DFT results

Compound	Symmetry	System	Theory	Remark	Result	measured
ordered Mg<sub>0.4</sub>Hg<sub>0.2</sub>Zn<sub>0.4</sub>Te	R3m, no. 160	(11-20) facet, 6.8 Å film	PBE	-	calculated band gap 1.6 eV	-
chalcopyrite CdSiAs<sub>2</sub>	I-42d, no. 122	-	r²SCAN	-	elastic stiffness constant C<sub>44</sub> 47.57 GPa; polycrystalline Poisson's ratio ν (Hill average) 0.283; longitudinal sound speed in the polycrystalline material 4.771 km s⁻¹; aggregate shear-wave velocity V<sub>S</sub> 2.626 km s⁻¹; Θ<sub>D</sub> (elastic) 302.3 K	-
ordered Hf<sub>0.5</sub>Zr<sub>0.5</sub>	P-6m2, no. 187	-	PBE	-	cell parameter a 3.216 Å; c lattice constant 5.124 Å; mass per unit volume 9.755 g/cm^3; mean distance to the closest neighbouring atom 3.164 Å; shortest nearest-neighbor distance 3.164 Å	-
PdAsSe	P2<sub>1</sub>3, no. 198	(110) facet, 4.3 Å film	r²SCAN	-	mean distance to the closest neighbouring atom 2.404 Å; film thickness measured between the outermost atomic centers 3.618 Å; shortest nearest-neighbor distance 2.342 Å	-
Sr3Hg2	P4/mbm	(100) surface, 4.6 Å film	PBE	-	E<sub>vac</sub> − E<sub>F</sub> 2.7 eV	-
SrCa<sub>5</sub>	C2/m, no. 12	-	r²SCAN	-	electronic DOS in a window of about ±0.4 eV centered on the Fermi energy 1.088 states/eV per atom	-
NaSnBi2	P4/mmm	-	PBEsol	-	electronic DOS in a window of about ±0.4 eV centered on the Fermi energy 0.482 states/eV per atom	-
InGaO3	R32	Mo substituting for In, 1 in 8	PBE	-	total spin magnetic moment of the cell 2.925 μ_B; maximum atom-resolved spin moment 2.260 μ_B	-
W3NbSe2Te6	Pm	sheet, 2 layers	PBE+D3(BJ)	-	calculated band gap 0.0 eV	-
CsCl	Pm-3m	(110) surface, 11.2 Å film	HSE06@PBE	-	electron affinity 0.7 eV	-
ordered In<sub>0.5</sub>Ga<sub>0.5</sub>S	P6<sub>3</sub>mc, no. 186	nanosheet, 3 layers	HSE06@PBE	doubtful	IP 6.7 eV	-
Pt2SiGe	Pmc21	-	PBE	-	formation energy per atom -0.6 eV per atom	-
ordered PbSe<sub>0.8</sub>Te<sub>0.2</sub>	C2/m, no. 12	(110) facet, 8.2 Å film	PBE	-	IP 4.6 eV	-
ordered Hf<sub>0.5</sub>Zr<sub>0.5</sub>N	P-6m2, no. 187	(11-20) facet, 4.8 Å film	MACE-MPA-0 (machine-learned potential)	-	γ<sub>surf</sub> 2.2 J m⁻²	-
ordered Ba<sub>0.5</sub>Sr<sub>0.5</sub>ZrO<sub>3</sub>	I-42m, no. 121	(100) facet, 11.6 Å film	PBEsol	-	IP 5.9 eV	-
As<sub>2</sub>Se<sub>3</sub>	C2/m, no. 12	nanosheet, 2 layers	PBE+D3(BJ)	-	electron affinity 4.4 eV	-
GaAl<sub>3</sub>As<sub>3</sub>Bi	R3m, no. 160	neutral gallium vacancy (VGa), 32-atom cell, from the pure elements	PBEsol	-	defect formation energy 2.7 eV	-
theta-Al2O3	C2/m	(100) surface, 5.8 Å film	PET-MAD-S 1.6+D3(BJ) (machine-learned potential)	-	γ<sub>surf</sub> 0.9 J m⁻²	Al2O3 (phase not stated): mean surface energy 0.905 J/m² (face)
HfTaNb<sub>4</sub>N<sub>6</sub>	Pm, no. 6	carbon on the nitrogen site (CN) (next to 1 Hf, 3 Nb and 2 Ta), 1 in 12	r²SCAN	-	cell parameter a 3.006 Å; unit-cell edge length b 5.544 Å; c lattice constant 7.948 Å; average distance from the dopant site to its 6 nearest neighbors 2.215 Å; per-atom volume change ΔV/V<sub>0</sub> 0.389 %	-
WMoO6	Amm2	-	PBE0@PBE	-	calculated band gap 2.4 eV	-
Hf2TeSe3	P-3m1	-	LDA	-	electronic DOS in a window of about ±0.4 eV centered on the Fermi energy 0.164 states/eV per atom	-
ordered Ta<sub>0.5</sub>Nb<sub>0.5</sub>C	P4/mmm, no. 123	(110) facet, 8.9 Å film	r2SCAN+D3(BJ)	-	E<sub>vac</sub> − E<sub>F</sub> 3.5 eV	-
MnTe	P-3m1	Cd substituting for Mn, 1 in 18	PBE	-	electronic DOS in a window of about ±0.4 eV centered on the Fermi energy 0.406 states/eV per atom; electron spin polarization in an energy window around E<sub>F</sub> -0.95 %; total spin magnetic moment of the cell 4.848 μ_B; maximum atom-resolved spin moment 3.907 μ_B	-
InAl<sub>2</sub>P<sub>3</sub>	Imm2, no. 44	-	HSE06@PBE	-	calculated widest band gap in the vicinity of the Fermi level 2.213 eV; calculated energy gap between occupied and unoccupied states 2.213 eV	-
hexagonal Gd<sub>2</sub>O<sub>3</sub>	P-3m1, no. 164	(0001) facet, 11.7 Å film	r²SCAN	-	maximum atom-resolved spin moment 6.835 μ_B	-
Tl<sub>3</sub>Al<sub>3</sub>P<sub>3</sub>SbAs<sub>2</sub>	P31m, no. 157	neutral thallium vacancy (VTl) (next to 3 P and 1 Sb), 36-atom cell	HSEsol	-	calculated widest band gap in the vicinity of the Fermi level 0.313 eV; calculated energy gap between occupied and unoccupied states 0.194 eV; total spin magnetic moment of the cell 2.998 μ_B; maximum atom-resolved spin moment 0.319 μ_B	-
TaW5N6	P3m1	-	r²SCAN	-	electronic DOS in a window of about ±0.4 eV centered on the Fermi energy 0.653 states/eV per atom	-
HgS	P6<sub>3</sub>mc, no. 186	(10-10) facet, 3.6 Å film	revTPSS	-	calculated minimum direct band gap 1.012 eV	bulk HgS (P3121): band gap 2.1 eV (red form)
rock-salt HfC	Fm-3m	(001) surface, 18.4 Å film	WC	-	E<sub>vac</sub> − E<sub>F</sub> 4.0 eV	HfC (Fm-3m): work function 4.63 eV
BiSbS3	R3m	-	LDA (VWN)	-	calculated minimum direct band gap 0.282 eV	-
ordered Ga<sub>0.8</sub>Al<sub>0.2</sub>P	Imm2, no. 44	(100) facet, 3.9 Å film	PBE	-	γ<sub>surf</sub> 0.6 J m⁻²	-
Zn4Se2TeS	I-42m	-	LDA	-	m<sub>e</sub>* 0.10 mₑ	-